* HfSiC2 (R3m), P substituting for C (next to 3 Hf and 1 Si), under +2.25% of biaxial strain in the (0001) plane (on the ordered crystal's own axes), 3.85% P: DFT-PBE lattice parameter a 3.384 angstrom, unit-cell edge length c 16.80 angstrom, mean dopant–neighbour distance over the 4 closest atoms 2.394 angstrom, relative change in volume per atom 1.239 %
* NbSSe (R3m, no. 160), sheet, 1 layer thick: PBE+D3(BJ) near-Fermi-level density of states (DOS, window half-width ≈ 0.2 eV) 0.904 states/eV per atom
* PtPdSi (110) surface (F-43m, no. 216), 10.1 Å thick film: DFT-PBE near-Fermi-level density of states (DOS, window half-width ≈ 0.2 eV) 0.396 states/eV per atom
* ordered Sn0.5Si0.5O2 (Cmmm, no. 65): DFT-PBE electron effective mass m* 0.27 mₑ
* fcc indium (001) surface, 12.0 Å thick film: DFT-PBE surface energy σ 0.33 J/m2; vs measured: In (I4/mmm): mean surface energy 0.63 J/m² (generally measured just below melting point)
* γ-indium monoselenide, sheet, thickness of 3 layers: PBE0@PBE computed bandgap energy 1.88 eV; vs measured: InSe (gamma, layered, R3m): optical gap 1.69 eV (few layers, 3 layers, 300 K, photoluminescence)
* LaLuCO (R3m), (11-20) surface, 7.1 Å film: MACE-MPA-0 (machine-learned potential) surface energy σ 1.15 J/m2
* Sn3CSi12 (P3m1, no. 156): PET-OMat-S (machine-learned potential) volume per atom 21.1 Å3/atom
* KTl2Bi (110) surface (Fm-3m, no. 225), 5.8 Å thick film: PBE+D3 (remark: doubtful: it includes the strain energy of another functional's geometry) surface energy σ 0.32 J/m2
* CaF2-type nickel disilicide (111) surface, 12.4 Å thick film: LDA (VWN) (remark: doubtful: it includes the strain energy of another functional's geometry) surface energy σ 1.28 J/m2
* NbN (niobium nitride), (10-10) film, ca. 10 Å thick: PBE+rVV10L workfunction 3.83 eV
* W2MoSi3Ge3 (C2, no. 5): DFT-PBEsol ΔE_mix vs. C222 W2MoSi6 and C222 W2MoGe6 30.84 meV/atom
* ordered PdGe0.5Si0.5 (100) surface (Pmn2_1, no. 31), 6.9 Å thick film: DFT-PBE workfunction 4.53 eV
* BaPCl (Cc, no. 9): DFT-PBEsol lowest zone-center optical phonon frequency (negative if imaginary) 59.96 1/cm
* TaWSe4 (P-6m2, no. 187), Se-site I (next to 3 Ta), on 1 of 16 sublattice sites: TPSS near-Fermi-level density of states (DOS, window half-width ≈ 0.4 eV) 0.258 states/eV per atom
* nevskite (bismuth monoselenide), Se-site S (site 2 of 3), 16.7% S doping: DFT (LDA) computed energy separation between the highest filled and lowest empty states 0.000 eV
* Co (Fm-3m), Sn substituting for Co, 1 in 27: DFT-PBE near-Fermi-level density of states (DOS, window half-width ≈ 0.4 eV) 1.131 states/eV per atom, spin polarization near E_F -64.19 %, largest local magnetic moment (spin contribution) 1.684 μB
* ordered Ga0.5Al0.5P (P3m1, no. 156), P-site C (next to 3 Al and 1 Ga), on 1 of 18 sublattice sites: DFT-PBEsol ΔE_sub 2.28 eV
* zinc-blende gallium phosphide (110) surface, 3.8 Å thick film: HSE06@PBE electron affinity 3.48 eV; vs measured: electron affinity 3.74 eV ((110) face, photoemission ionisation energy less the band gap)
* wurtzite lithium chloride (10-10) surface, 10.2 Å thick film: DFT (LDA) valence band maximum below the vacuum level 7.69 eV
* cristobalite-type boron arsenate (100) surface (I-4, no. 82), 4.6 Å thick film: PBE+D3 computed bandgap energy 2.70 eV
* Cu2InGaO4 (P-3m1, no. 164), neutral Cu vacancy, calculated in a cell of 32 atoms: DFT-PBE (remark: doubtful) net spin magnetisation per cell 0.381 μB, largest local magnetic moment (spin contribution) 0.123 μB
* Fe2CoPt (010) surface (Immm, no. 71), 6.4 Å thick film: DFT-PBE avg. NN distance r_NN 2.477 angstrom, distance between the top and bottom atomic planes of the slab 4.216 angstrom, shortest interatomic distance 2.447 angstrom
* WTe2 (Pmn21), Sb substituting for Te (site 4 of 4), 12.5% Sb: PBE+D3(BJ) lattice parameter a 3.482 angstrom, unit-cell edge length b 6.350 angstrom, unit-cell edge length c 13.21 angstrom, mean dopant–neighbour distance over the 3 closest atoms 2.830 angstrom, relative change in volume per atom -1.749 %